WTiO5 [P-1] by hybrid DFT (HSE06) → electronic part of the relative permittivity (εel) 5.34, frequency of the lowest Γ-point optical mode 87 cm^-1, highest Γ-point phonon frequency including LO–TO splitting 1028 cm^-1, Δn(0) 2.89, lowest IR-active phonon frequency 207 cm^-1
Zn2BaO3 [Immm] by Boltzmann equation in r2SCAN → coherence fraction κC/(κP + κC) at room temperature from r2SCAN BTE calculations 9.83 %, κL,max/κL,min (r2SCAN, 300 K) 1.1, minimum over directions of the r2SCAN lattice thermal conductivity (LTC) at room temperature 3.94 W m-1 K-1, mean relative phonon linewidth at room temperature (r2SCAN) 4.8 %, κl,avg (300 K, phonon BTE, r2SCAN) 4.09 W m-1 K-1
Zr2TeO6 [P21/c] by r2SCAN+D4 → bulk modulus B0 108 GPa
Li2Si3B [P6/mmm] by a learned potential, harmonic, on a structure that the potential relaxed and DFT didn't → wavenumber of the lowest-lying q = 0 optical phonon computed with an ML potential (negative for an unstable mode) 76 cm^-1, highest Γ-point phonon frequency without LO-TO splitting (machine-learning potential) 796 cm^-1, lowest phonon frequency at cell-doubling wavevectors from a machine-learning potential (negative if imaginary) -115 cm^-1, imaginary soft-mode frequency from an ML potential (most negative value, 0 if none) -115 cm^-1, MLIP maximum phonon frequency 804 cm^-1
GaGeO3 [P-31m] by hybrid DFT (HSE06) → calculated VBM–CBM gap 3.86 eV
BeMgSi2As4 [I-42m] by DFT (r2SCAN) → magnetic moment per atom 0.00 Bohr magnetons per atom
Zn4Pt [Im-3m] by DFT (r2SCAN) → E_form -0.30 eV/atom
VW [Cmmm] by DFT (PBEsol) → volume per atom 14.2 Å³/atom
V2AlN3 [R-3m] by DFT (r2SCAN) → magnetic moment per atom 0.00 Bohr magnetons per atom
zinc-blende MgSe, temperature: 300 by hybrid DFT (HSE06) → HSE06 κph(300 K) along the crystallographic c axis from the Peierls–Boltzmann equation 25.49 W m-1 K-1
Mn2SnN3 [Cmc21] by a learned potential, on a structure that the potential relaxed and DFT didn't → mean atomic volume of the structure optimised with a machine-learned potential and not with DFT 13.40 Å³/atom, energy of formation ΔEf from a machine-learned interatomic potential at the geometry optimized with that potential rather than DFT -0.092 eV/atom, ΔE_MLIP vs. competing phases (MLIP-relaxed, not DFT-relaxed) 151 meV/atom
KTe2O6 [R-3m] by DFT (r2SCAN) → magnetic moment per atom 0.00 Bohr magnetons per atom
SnB4S7 [Pmn21] by DFT (r2SCAN) → volume per atom 16.3 Å³/atom
Al2TaO4N [Pnma] by r2SCAN, of the electrons alone, at long wavelengths → Δn 0.291, refractive index (RI) 2.055
ordered Hg0.5Zn0.5Te [I-42d] by DFT (r2SCAN) → E_form -0.38 eV/atom
ScSi2 [Cmcm] by DFT (r2SCAN) → bulk modulus B0 94 GPa
ordered In0.8Ga0.2N [P21], gap: own, wavelength: 193, period: 100, width: 30, height: 150 by Meep, on r2SCAN with the gap of VASP's r2SCAN+rVV10 → wire-grid polarisation extinction ratio for 193 nm light 34.7 dB, transmission of the wire grid at 193 nm 29 %
TlAlSi2O6 [I41/a] by DFT (r2SCAN) → calculated VBM–CBM gap 5.10 eV
CaRh2O4 [Pnma], temperature: 300 by Boltzmann equation in r2SCAN → κl,avg (300 K, phonon BTE, r2SCAN) 14.52 W m-1 K-1, smallest principal value of the lattice thermal conductivity tensor at room temperature from the Boltzmann transport equation with r²SCAN 7.46 W m-1 K-1, r2SCAN Boltzmann-transport lattice thermal conductivity anisotropy (highest/lowest direction) at room temperature 3.35, mean relative phonon linewidth at room temperature (BTE, r2SCAN) 1.42 %, coherence fraction κC/(κP + κC) at room temperature from r2SCAN BTE calculations 3.57 %
FeV2B2(110) surface [P4/mbm] by DFT (r2SCAN) → surface energy γ 3.80 J/m2
MoSe2 [P63/mmc] by HSE06+D3 → magnetic moment per atom 0.00 Bohr magnetons per atom
Mg3Zn3Mn2Mo7ON14 [P3m1] by hybrid DFT (HSE06) → calculated smallest direct band-gap energy Eg,dir 1.64 eV
Ir2Y5Si [I4/mcm], spin-orbit: if heavy by the Boltzmann equation for a metal (r2SCAN, scaled by Ziman's formula, with PBEsol's spin-orbit correction) → electrical resistivity due to phonon scattering at 77 K in the Ziman approximation, using r2SCAN with any correction for spin-orbit interaction 52.00 μΩ-cm
ordered Sn0.25Ge0.75O2 [Immm] by DFT (r2SCAN) → phonon thermal conductivity κph in the direction where it is highest, from the Boltzmann equation with r2SCAN at room temperature 29.41 W m-1 K-1
YAlSi [P63/mmc] by Meep, on r2SCAN → wire-grid polarisation extinction ratio for 365 nm light 30.5 dB, transmission of the wire grid at 365 nm 65 %
IrZrCa4 [P4/nmm], wavelength: 633, thickness: 10 by DFT (PBEsol) → plasma energy (minimum over polarisation directions) 1.69 eV, middle principal plasma frequency normalised by the highest 1, optical reflectivity at a wavelength of 633 nm 55 %, plasmonic figure of merit −ε′/ε″ at 633 nm 0.66, CIELAB lightness 73, a* (+ red, − green) 4
BeMnB3 [P21/m], spin-orbit: if heavy by DFT (r2SCAN) → ρph(300 K) along the best-conducting direction (r2SCAN, SOC-corrected where applicable) 18.69 μΩ-cm, resistivity anisotropy ρ_max/ρ_min (r2SCAN, with any spin-orbit correction) 6.74, electrical resistivity due to phonon scattering at 77 K in the Ziman approximation, using r2SCAN with any correction for spin-orbit interaction 2.21 μΩ-cm, phonon-limited temperature coefficient of resistivity α (300 K) 0.523 % per K, r2SCAN Drude scattering time τ of electrons at room temperature, including any SOC correction 27.9 fs, plasma frequency ωp (r²SCAN, with any spin-orbit correction) 2.05 eV
AlN [P4332] by DFT (r2SCAN) → volume per atom 16.2 Å³/atom; vs expt.: AlN (P63mc): volume 10.43 Å³/atom (diffraction)
HfMgS3 [R3c] by an optimally tuned hybrid (PBE-based) → tuned fraction of short-range exact exchange 30.2 %, spread of the Wannier function used for tuning 2.25 Å²
ordered Na1.5Li14.5Cu5Al11 [I-43m] by DFT (r2SCAN) → bulk modulus B0 52 GPa
TiLi2O3 [Immm] by hybrid DFT (HSE06) → magnetic moment per atom 0.00 Bohr magnetons per atom
ZnBeSb4 [P41] by DFT (r2SCAN) → E_form -0.03 eV/atom